Computed values

Formula & Symmetry & System & Theory & Calculated smallest valence-to-conduction band gap at the same k-point [eV] & measured \\
\hline
Ba$_3$Sc$_2$Cu$_2$O$_5$S$_2$ & I4/mmm, no. 139 & -0.75% strain applied along the [001] axis & evGW@r2SCAN & 3.185 & unstrained Ba3Sc2Cu2O5S2 (I4/mmm): band gap = 3.27 eV (powder, diffuse reflectance) \\
TeSe$_2$ & Fdd2, no. 43 & - & HISS & 1.321 & - \\
ordered Mg$_{0.25}$Cd$_{0.75}$S & Pmm2, no. 25 & - & HSE06 & 2.570 & - \\
half-Heusler TiIrAs & - & - & OFR2 & 0.960 & - \\